trigonal Te (P3₁21), [112̄0] axis strained uniaxially by -0.75%; PET-OMAD-S (machine-learned potential); V/N: 31.7 Å^3/atom; vs lab value: unstrained Te (P3221): volume = 33.77 Å³/atom (diffraction)
Cd2STe (P63mc), P3m1 order with 50% unlike pairs; PBE+D3(BJ); V/N: 29.2 Å^3/atom
Hf1 O8 Sn3 (P4̄2m); revPBE; V/N: 12.1 Å^3/atom
Ba2 O6 Ti1 Zr1 (Amm2), (001) in-plane biaxial strain of +3%; PET-OMat-S (machine-learned potential); V/N: 15.1 Å^3/atom
Ba2 Nb1 S6 Sc1 (Fm3̄m); MACE-MPA-0 (machine-learned potential); V/N: 24.6 Å^3/atom
As1 In2 P1 (R3m); WC; V/N: 27.3 Å^3/atom
Hf1 Si1 (Fm3̄m); MACE-MPA-0 (machine-learned potential); V/N: 19.0 Å^3/atom; vs lab value: Hf1 Si1 (Pnma): volume = 16.97 Å³/atom (diffraction)
Fe3 Ni1 Sc2 Si4 (Pma2); GGA-PBE; V/N: 13.2 Å^3/atom
Ag1 Au6 In2 Pd1 (P3m1), at p = 1 GPa; SevenNet-l3i5 (machine-learned potential); V/N: 20.6 Å^3/atom
Nb2 O8 Ti1 V1 (Pmmm), (001) in-plane biaxial strain of -1.5%; GGA-PBEsol; V/N: 10.7 Å^3/atom
Ba2PbZr3O9 (P4/mmm), at 5 GPa; PET-MAD-S 1.6 (machine-learned potential); V/N: 14.3 Å^3/atom
γ-MoNi₃; GGA-PBEsol; V/N: 11.4 Å^3/atom; vs lab value: volume = 11.90 Å³/atom (diffraction)
SnGeSb4Te8 (Cm), -2% uniaxial strain along [001]; PET-MAD-S 1.6 (machine-learned potential); V/N: 33.6 Å^3/atom
Co1 P2 Pt1 W2 (Pmn2₁), (001) in-plane biaxial strain of -1%; PET-MAD-S 1.6 (machine-learned potential); V/N: 13.1 Å^3/atom
fcc Cu; LDA; V/N: 11.1 Å^3/atom; vs lab value: volume = 11.49 Å³/atom (180 K, diffraction)
Zr3GeO8 (Pmmm), +3% uniaxial strain along [010]; r²SCAN; V/N: 12.3 Å^3/atom; vs lab value: unstrained Zr3GeO8 (I-42m): volume = 10.91 Å³/atom (diffraction)
InAl3O6 (Cm); PBE+D3(BJ); V/N: 10.7 Å^3/atom
Mo1 N2 Ti1 (P4/mmm); PET-OMAD-S (machine-learned potential); V/N: 9.6 Å^3/atom
Al1 As6 Ga6 In1 P2 (Cm); SevenNet-l3i5+D3(BJ) (machine-learned potential); V/N: 22.8 Å^3/atom
Fe1 Sn2 Tm1 (Immm); GGA-PBE; V/N: 21.9 Å^3/atom
Co4 Cu1 Ni3 (Pmmm), at p = 2 GPa; SevenNet-l3i5 (machine-learned potential); V/N: 10.9 Å^3/atom
Ag2 Br2 Cl1 I1 In2 (P4mm); PET-OMat-S (machine-learned potential); V/N: 37.7 Å^3/atom
ilmenite-type MnGeO3 (R-3); GGA-PBEsol; V/N: 10.4 Å^3/atom; vs lab value: MnGeO3 (Pbca): volume = 12.07 Å³/atom (diffraction)
Co3Sn2S2 (R-3m), +1% biaxial strain in the (0001) plane; GGA-PBE; V/N: 16.0 Å^3/atom; vs lab value: unstrained Co3Sn2S2 (R-3m): volume = 15.54 Å³/atom (diffraction)
Fe3 Mn3 Ni4 (P4/mmm), [110] axis strained uniaxially by +2.4%; MEAM (force field); V/N: 11.7 Å^3/atom
Al2 Cu1 Ir1 Sc4 (R3̄m); SevenNet-0 (machine-learned potential); V/N: 18.4 Å^3/atom
Li2PbSi (P63/mmc), at 0.5 GPa; GGA-PBE; V/N: 22.1 Å^3/atom
Sn7Si5 (P3m1), -3% biaxial strain in the (0001) plane; PET-OMAD-S (machine-learned potential); V/N: 27.0 Å^3/atom
O4 Si1 Zr1 (Cmmm); GGA-PBEsol; V/N: 10.3 Å^3/atom; vs lab value: O4 Si1 Zr1 (I41/amd): volume = 10.95 Å³/atom (diffraction)
C1 Mg2 O1 Sr1 (P3m1); SevenNet-0 (machine-learned potential); V/N: 15.8 Å^3/atom
VO₂(B); GGA-PBEsol; V/N: 11.1 Å^3/atom; vs lab value: volume = 11.42 Å³/atom (diffraction)
Ag1 Ga1 O2 (P3m1); SevenNet-l3i5 (machine-learned potential); V/N: 13.9 Å^3/atom; vs lab value: Ag1 Ga1 O2 (Pna21): volume = 13.59 Å³/atom (293 K, diffraction)